Calculated properties

Crystal, Space group, Case, measured, Method, Remark, Result
VMoN₂, R-3m, same cell size and shape as ZrMoN₂, -, GGA-PBEsol, -, magnetic moment per atom 0.35 μB/atom
Y2ScGaN4, R3m, -, -, HSE06 hybrid DFT, -, theoretical bandgap 1.53 eV
MgPb₃Se₂Te₂, P3m1, -, -, GGA-PBEsol, -, theoretical bandgap 0.70 eV
antifluorite Rb₂Se, Fm-3m, (110) in-plane biaxial strain of +1.6%, unstrained Rb2Se (Fm-3m): volume = 42.97 Å³/atom (diffraction), PET-MAD-S 1.6 (machine-learned potential), -, volume 44.0 Å³ per atom
Heusler MnCo₂Ge, -, under an applied pressure of 8 GPa, "MnCo2Ge (L21 Heusler, Fm-3m) at ambient pressure: band gap = 0 eV (metallic, no gap)", GGA-PBEsol, -, theoretical bandgap 0.00 eV
Zn₅Se₂Te₃, R3m, "(0001) biaxial strain, ε∥ = -3.6%, ε⊥ = 0", -, GGA-PBEsol, -, strain energy 30.87 meV/atom; average in-plane stress (tensile positive) -5.615 GPa
GaAlO₃, Pmn2₁, (001) in-plane biaxial strain of -1%, "GaAlO3 (alloy, R-3c): band gap = 6.45 eV (film, XPS energy-loss onset)", GGA-PBEsol, -, theoretical bandgap 2.51 eV
NbTiN₂, P4/mmm, -, -, SevenNet-0 (machine-learned potential), -, polycrystalline shear modulus in the Voigt-Reuss-Hill approximation 96.38 GPa; E_Hill 260.6 GPa; elastic stiffness constant C11 430.0 GPa; elastic stiffness constant C12 329.6 GPa; elastic stiffness constant C13 129.6 GPa; elastic stiffness constant C33 604.1 GPa
rhombohedral BaTiO₃, R3m, (0001) in-plane biaxial strain of +3%, "unstrained BaTiO3 (R3m): a = 5.655, c = 6.955 Å (diffraction); unstrained BaTiO3 (tetragonal, P4mm): density = 6.02 g/cm³ (calculated from crystal structure)", GGA-PBEsol, -, unit-cell edge length a 5.827 Å; c 6.902 Å; density ρ 5.723 g/cm³; mean distance to the closest neighbouring atom 2.052 Å; minimum first-shell coordination distance d_min of Ba 2.778 Å; distance from barium to the furthest atom in its first coordination sphere 2.928 Å
GeSiC2, P-4m2, -, -, MACE-MPA-0 (machine-learned potential), without LO-TO splitting, maximum zone-center phonon frequency (no LO-TO splitting) 733 1/cm
YGaAlN₃, Cm, "Cm configuration, 57% heteroatomic pairs", -, GGA-PBE, -, unit-cell edge length a 5.860 Å; b-axis lattice constant 10.26 Å; c 5.230 Å; density ρ 4.809 g/cm³; mean distance to the closest neighbouring atom 1.982 Å
C, -, "nanosheet, uniaxial strain εyy = +0.5%, y in-plane and ⊥ shortest lattice vector", -, DFT-LDA, "doubtful: the k-mesh, or the interpolation on it, may be too coarse; without LO-TO splitting", maximum zone-center phonon frequency (no LO-TO splitting) 1605 1/cm